Calculated properties

Within PET-MAD-S 1.6 (machine-learned potential), chalcopyrite CdSnAs<sub>2</sub> is found to have an average volume per atom of 28 Å³ per atom.
Within PET-OMat-S (machine-learned potential), ZrNbV<sub>2</sub>Ge<sub>2</sub> (P4mm) is found to have a formation energy per atom of -0.6 eV per atom.
delafossite AgAlO2 (R-3m) (-2.4% uniaxial strain along [1-100], other dimensions held) was studied in hybrid DFT (HSE06), where its computed energy band gap equals 2.9 eV. Experiment gives unstrained AgAlO2 (R-3m) an optical gap of 3.6 eV (powder, diffuse reflectance).
Within DFT (r2SCAN), Ti<sub>3</sub>In (P4/mmm) (remark: doubtful: the cell is unstable against strain in DFT) is found to have a second-order elastic constant C<sub>11</sub> of 98.48 GPa, a second-order elastic constant C<sub>12</sub> of 137.7 GPa, a second-order elastic constant C<sub>13</sub> of 105.9 GPa, a second-order elastic constant C<sub>33</sub> of 121.0 GPa and a second-order elastic constant C<sub>44</sub> of 95.10 GPa.
Within DFT (PBEsol), Rb<sub>2</sub>CaMgAs<sub>2</sub> (P-4m2) (remark: doubtful) is found to have a static relative permittivity of 12.
Within PET-OMat-S (machine-learned potential), Al<sub>4</sub>N<sub>2</sub>AsSb (P3m1) (P = 20 GPa) is found to have an average volume per atom of 14 Å³ per atom.
Within HSEsol, Pd<sub>2</sub>ZrPb<sub>3</sub> (Fmm2) is found to have a computed energy band gap of 0.0 eV.
CsRbMgI4 (cesium rubidium magnesium iodide) (Cmcm, #63) was studied in r2SCAN+rVV10 (remark: doubtful: it includes the strain energy of another functional's geometry), where its energy relative to the I4mm ordering equals 0.549 meV per atom.
Within DFT (PBEsol), AgCuHgGeTe<sub>4</sub> (I-4) (+1.6% [110] uniaxial strain, lateral dimensions fixed) is found to have a strain energy of 1.701 meV per atom and a uniaxial tensile stress (negative in compression) of 1.210 GPa.
Mg<sub>3</sub>Cu<sub>4</sub>Al (I4/mmm) was studied in DFT (LDA), where its average volume per atom equals 14 Å³ per atom.
BaZn<sub>2</sub>Si (Cmcm) was studied in DFT (PBEsol), where its lowest optical phonon frequency at Γ (imaginary shown as negative) equals 54.82 1/cm.
Within OFR2, gamma′-Ni<sub>3</sub>Al (Pm-3m) (-1% equibiaxial strain in (001)) is found to have a density of states N(E) averaged over approximately E<sub>F</sub> ± 0.2 eV of 0.713 states/eV per atom, a Fermi-surface average of v<sub>F</sub> of 2.732 10⁵ m/s, a spin polarisation of the electronic states near the Fermi level of -54.55 % and a maximum local spin moment of 0.284 μ_B. In the lab, unstrained Ni3Al (cubic Cu3Au type (L1_2), Pm-3m) shows an ordered moment of 0.075 μB (for Ni, magnetisation).
AgCu<sub>2</sub>Al<sub>3</sub>In (Amm2) was studied in DFT (r2SCAN), where its density of states N(E) averaged over approximately E<sub>F</sub> ± 0.4 eV equals 0.345 states/eV per atom.
Within DFT (r2SCAN), Ta<sub>4</sub>RuFe<sub>3</sub> (P4/mmm) is found to have a shear sound speed (polycrystalline) of 2.404 km/s and an elastic-constant Debye temperature T<sub>D</sub> of 327.4 K.
CSe<sub>2</sub> (Pnma) was studied in HSE06+D3, where its average volume per atom equals 33 Å³ per atom.
Within HSE06+D3, CS2 (P42/mnm) (at 4 GPa) is found to have a unit-cell parameter a of 4.769 Å, a unit-cell edge length c of 5.505 Å, a D<sub>calc</sub> of 2.020 g/cm³, an average distance from each atom to its closest neighbor of 1.535 Å, a shortest bond length from C to its first coordination sphere of 1.535 Å and a largest C–ligand distance in the first coordination shell of 1.535 Å. As measured, CS2 (Cmce) at ambient pressure has a density of 1.554 g/cm³.